DFT results

HSE06 run on rhombohedral LiNO3 (lithium nitrate) (space group R-3c) finished: net magnetization = 0.0 μB/atom
r2SCAN run on monoclinic Li3AlF6 (lithium hexafluoroaluminate) (space group C2/m) finished: volumetric mass density = 2.83 g/cc, formation energy with respect to competing phases = 48 meV atom⁻¹, cohesion energy = 4.79 eV atom⁻¹
r2SCAN run on Pd2Au7P (space group Amm2), no spin finished: volumetric mass density = 15.99 g/cc, cohesion energy = 3.64 eV atom⁻¹, density of states at the Fermi level = 0.31 per eV per atom
r2SCAN run on hexagonal VCuI3 (space group P63/m) finished: volume per atom = 31 Å³/atom
r2SCAN run on Ba2PbTeO6 (space group C2/m) finished: E_form = -2.1 eV atom⁻¹
PBE run on cubic rubidium calcium fluoride finished: E_form = -3.4 eV atom⁻¹
r2SCAN run on BiTiS2 (space group P63/mmc) finished: net magnetization = 0.0 μB/atom
r2SCAN run on black arsenic finished: computed direct band gap = 0.19 eV; vs observed: band gap = 0.29 eV (quoted from a scanning tunnelling study)
r2SCAN run on Gd3InC (space group Pm-3m) finished: bulk modulus K = 76 GPa
r²SCANh run on orthorhombic HfONH (space group Pnma) finished: computed electronic band gap = 4.2 eV
r²SCAN+U run on trigonal VMn3F8 (space group P-31m) finished: net magnetization = 0.7 μB/atom
the RPA on formation and cohesion (on PBEsol's orbitals) run on hexagonal SnPt2Y (space group P63/mmc) (remark: from white Sn) finished: E_f (RPA) = -1.08 eV atom⁻¹